With HSE06+D3, we obtain for a sheet of HfZr3S8 (R-3m) (1 layer) a cleavage energy of 0.2 J/m².
Calculations on Ba2 Bi4 Hg1 Sr2 Zn1 (Cm, no. 8) with PET-OMat-S+D3(BJ) (machine-learned potential) yield a transverse speed of sound in a polycrystal of 1.451 km/s and an elastic Debye temperature of 146.7 K.
With AM05, we obtain for the (1 0 0) facet of Fe1 Si1 Y1 (P4/nmm, no. 129) (t_film = 8.0 Å) a net moment of 0.2 μB per atom.
With DFT (PBEsol), we obtain for a slab cut parallel to the (110) plane of Mn1 Rh1 Te1 (thickness: approx. 11 Å, indexing: ordered cell, substitution: Fe for outermost Mn) a net moment of 1.3 μB per atom.
Calculations on the (0 0 1) facet of Co1 Cu3 Sn6 (P2_1/c, no. 14) (t_film = 9.1 Å) with r2SCAN+rVV10 (remark: doubtful: it includes the strain energy of another functional's geometry) yield a surface energy of 1.0 J/m².
Calculations on Rb4Cd4O2Se3S (P1) with HSE06 hybrid DFT yield a calculated band gap of 2.4 eV.
With MACE-MPA-0 (machine-learned potential), we obtain for L10 VPt a volume of 14 Å³ per atom. In the lab, VPt (P4/mmm) shows a volume of 14.08 Å³/atom (diffraction).
Calculations on the (0 1 0) facet of Ga2 O7 V2 (C2/m, no. 12) (t_film = 12.8 Å) with DFT (PBEsol) yield a calculated band gap of 0.0 eV.
With PBEsol+SOC, we obtain for the (0 1 0) facet of Ag3 Li1 O6 Ru2 (C2/m, no. 12) (t_film = 4.4 Å) a work function of 5.3 eV.
Calculations on an Ag-for-Nb substitution in fergusonite YNbO4 (site fraction 1/4) with DD-PBE0 yield a calculated gap between filled and empty levels of 2.752 eV.
With r2SCAN meta-GGA, we obtain for the (0 0 1) facet of Al3 Ga1 Ge2 W3 (C2, no. 5) (t_film = 20.0 Å) a density of states within about 0.2 eV of the Fermi level of 0.384 states/eV per atom.
Calculations on the (100) surface of Pb2CdSeTe2 (C2/m) (13.0 Å film) with HSE06 hybrid DFT yield a calculated band gap of 1.5 eV.
With HSE06 hybrid DFT, we obtain for a neutral Pb monovacancy (next to 2 S, 1 Se and 3 Te) in Pb4 S1 Se1 Te2 (P2/m, no. 10) (32-atom cell, chemical potentials of the pure elements) (remark: doubtful: it includes the strain energy of another functional's geometry) a defect formation energy of 2.6 eV.
Calculations on a neutral B interstitial in Pd2Au (I4/mmm) (27-atom cell) with DFT-LDA yield a density of states within about 0.4 eV of the Fermi level of 1.029 states/eV per atom.
With MACE-MPA-0 (machine-learned potential), we obtain for Co1 Mo4 Ta5 (P4/mmm, no. 123) an energy of formation of -0.2 eV per atom.
With r2SCAN+SOC, we obtain for the (11-20) facet of Ba1 P2 Zr1 (R-3m, no. 166) (t_film = 3.9 Å) an ionization potential of 3.9 eV.
Calculations on the (1 1 0) facet of Co1 Cr1 Mn1 Si1 (F-43m, no. 216) (t_film = 7.9 Å) with DFT (PBEsol) (remark: doubtful) yield a net moment of 0.4 μB per atom.
With HISS, we obtain for the (110) surface of LaYS3 (P21/m) (10.6 Å film) a calculated band gap of 2.8 eV.
Calculations on PdCo2NiGe2 (P3m1) with EV93 yield a density of states within about 0.2 eV of the Fermi level of 0.677 states/eV per atom, a spin polarisation near the Fermi level of -15.11 % and a largest spin moment on one atom of 0.715 μB.
Calculations on the (1 0 0) facet of Al1 Pt2 Sc3 (Immm, no. 71) (t_film = 7.1 Å) with vdW-DF3-opt1 (remark: doubtful: it includes the strain energy of another functional's geometry) yield a surface energy of 1.6 J/m².
Calculations on the (1 1 0) facet of Cu2 Ga1 Y2 (Cmmm, no. 65) (t_film = 11.6 Å) with HSE06 hybrid DFT (remark: doubtful: it includes the strain energy of another functional's geometry) yield a surface energy of 1.3 J/m².
With r2SCAN+SOC, we obtain for a neutral S vacancy (site 3 of 3) in Zn8S3Te5 (Pm) (32-atom cell, from the pure elements) (remark: doubtful: it includes the strain energy of another functional's geometry) a defect formation energy of 4.0 eV.
With r2SCAN meta-GGA, we obtain for Al2 In2 S3 Se1 (Cm, no. 8) a density of states within about 0.4 eV of the Fermi level of 0.065 states/eV per atom.
Calculations on Li1 Ni2 Si1 (Fm-3m, no. 225) with PBEsol+DMFT yield a largest lasting moment of a d shell in the paramagnet of 0.078 μB, a largest instantaneous moment of a d shell of 0.955 μB and a mass enhancement of the quasiparticles of 1.275.